Within PBEsol, Heusler ScCu2In (Fm-3m) (remark: without LO-TO splitting) is found to have a highest Γ-point phonon frequency of 239 1/cm.
Within PBEsol, B2 PdBe (Pm-3m) (remark: without LO-TO splitting) is found to have a highest Γ-point phonon frequency of 383 1/cm.
Within PBEsol, TiAgMoAl5 (P4/mmm) (remark: without LO-TO splitting) is found to have a highest Γ-point phonon frequency of 330 1/cm.
Within MACE-MPA-0 (machine-learned potential), α′-Ag3In (Pm-3m) (-0.5% equibiaxial strain in (001)) (remark: without LO-TO splitting) is found to have a highest Γ-point phonon frequency of 134 1/cm.
Within PBEsol, 3C-silicon carbide (F-43m) (remark: without LO-TO splitting) is found to have a highest Γ-point phonon frequency of 788 1/cm. When it is measured, the highest zone-centre phonon is 797.5 cm⁻¹ (3C (zinc blende), 292 K, FTIR reflectance).
gray tin (tin) (-0.5% equibiaxial strain in (001)) was studied in PET-OMAD-S (machine-learned potential) (remark: without LO-TO splitting), where its highest Γ-point phonon frequency equals 185 1/cm. As measured, Sn (alpha-Sn, diamond structure, Fd-3m) has a highest zone-centre phonon of 197 cm⁻¹ (film, Raman spectroscopy).
Within PBEsol, AlB2-type niobium diboride (P6/mmm) (under uniaxial strain of +0.5% in the [0001] direction) (remark: without LO-TO splitting) is found to have a highest Γ-point phonon frequency of 820 1/cm.
Within MACE-MPA-0 (machine-learned potential), CuIn2 (I4/mcm) (keeping the AgIn2 lattice) (remark: without LO-TO splitting) is found to have a highest Γ-point phonon frequency of 92 1/cm.
delafossite LaCuO2 (R-3m) was studied in PET-OMAD-S (machine-learned potential) (remark: without LO-TO splitting), where its highest Γ-point phonon frequency equals 626 1/cm. As measured, LaCuO2 (R-3m) has a highest zone-centre phonon of 652 cm⁻¹ (3-layer polytype, powder, Raman).
Within PET-OMAD-S (machine-learned potential), wurtzite beryllium oxide (remark: without LO-TO splitting) is found to have a highest Γ-point phonon frequency of 862 1/cm. In the lab, it shows a highest zone-centre phonon of 1097 cm⁻¹ (bromellite, Raman).
IrNi (P-3m1) was studied in PET-OMat-S (machine-learned potential) (remark: without LO-TO splitting), where its highest Γ-point phonon frequency equals 262 1/cm.
AlN (aluminum nitride) (+2.4% equibiaxial strain in (0001)) was studied in PBEsol (remark: without LO-TO splitting), where its highest Γ-point phonon frequency equals 696 1/cm. In experiments on AlN (F-43m), the highest zone-centre phonon is 646 cm⁻¹ (film, infrared spectroscopic ellipsometry).
TaW2Nb (F-43m) was studied in PBEsol (remark: without LO-TO splitting), where its highest Γ-point phonon frequency equals 237 1/cm.
Within PET-OMat-S (machine-learned potential), Ag2Ga3 (P-3m1) (remark: without LO-TO splitting) is found to have a highest Γ-point phonon frequency of 165 1/cm.
Within PBEsol, magnesite (magnesium carbonate) (remark: without LO-TO splitting) is found to have a highest Γ-point phonon frequency of 1448 1/cm. In experiments on it, the highest zone-centre phonon is 1446 cm⁻¹ (single crystal, Raman).
rock-salt lanthanum monotelluride (Fm-3m) (-3% equibiaxial strain in (111)) was studied in MACE-MPA-0 (machine-learned potential) (remark: without LO-TO splitting), where its highest Γ-point phonon frequency equals 141 1/cm.
Zn3S2Se (I-4m2) was studied in PBEsol (remark: without LO-TO splitting), where its highest Γ-point phonon frequency equals 320 1/cm.
Within PBEsol, ScAlGaN3 (P3m1) (remark: without LO-TO splitting) is found to have a highest Γ-point phonon frequency of 703 1/cm.
Within PBEsol, ScGaN2 (R-3m) (at 4 gigapascals) (remark: without LO-TO splitting) is found to have a highest Γ-point phonon frequency of 652 1/cm.
Within PBEsol, RuAgPt2 (P3m1) (remark: without LO-TO splitting) is found to have a highest Γ-point phonon frequency of 221 1/cm.
Within PET-OMAD-S (machine-learned potential), SrCd2Sb2 (P-3m1) (remark: without LO-TO splitting) is found to have a highest Γ-point phonon frequency of 140 1/cm.
MoSb (P-6m2) was studied in PET-OMAD-S (machine-learned potential) (remark: without LO-TO splitting), where its highest Γ-point phonon frequency equals 259 1/cm.
Be2C (beryllium carbide) (Fm-3m) was studied in PBEsol (remark: without LO-TO splitting), where its highest Γ-point phonon frequency equals 712 1/cm.
Rb2PtC2 (P-3m1) was studied in MS2 (remark: without LO-TO splitting), where its highest Γ-point phonon frequency equals 1829 1/cm. As measured, it has a highest zone-centre phonon of 1833 cm⁻¹ (powder, Raman).
Within PBEsol, Pb2SnSe3 (I4/mmm) (remark: without LO-TO splitting) is found to have a highest Γ-point phonon frequency of 126 1/cm.
Ru2IrNi (P3m1) was studied in MACE-MPA-0 (machine-learned potential) (remark: without LO-TO splitting), where its highest Γ-point phonon frequency equals 225 1/cm.
Within spline MEAM (force field), alpha-titanium (P63/mmc) (-3.6% biaxial (0001) strain at constant perpendicular cell length) (remark: without LO-TO splitting) is found to have a highest Γ-point phonon frequency of 237 1/cm.
Cd2STe (R-3m) was studied in PBEsol (remark: without LO-TO splitting), where its highest Γ-point phonon frequency equals 191 1/cm.
Within PET-OMAD-S (machine-learned potential), CSi7 (P3m1) (remark: without LO-TO splitting) is found to have a highest Γ-point phonon frequency of 714 1/cm.
Zn2SSe (P3m1) (-0.8% equibiaxial strain in (0001)) was studied in PBEsol (remark: without LO-TO splitting), where its highest Γ-point phonon frequency equals 307 1/cm.
Within r2SCAN, SbIn (Pm-3m) (on the lattice of RhIn) (remark: without LO-TO splitting) is found to have a highest Γ-point phonon frequency of 234 1/cm. In experiments on unstrained SbIn (F-43m), the highest zone-centre phonon is 184.8 cm⁻¹.
Within PBEsol, rhombohedral aluminum carbide (R-3m) (at 10 gigapascals) (remark: without LO-TO splitting) is found to have a highest Γ-point phonon frequency of 913 1/cm. Measurements on Al4C3 (R-3m) find a highest zone-centre phonon of 864 cm⁻¹ (the highest of six Raman-active modes, at room temperature, by Raman spectroscopy, on a powder).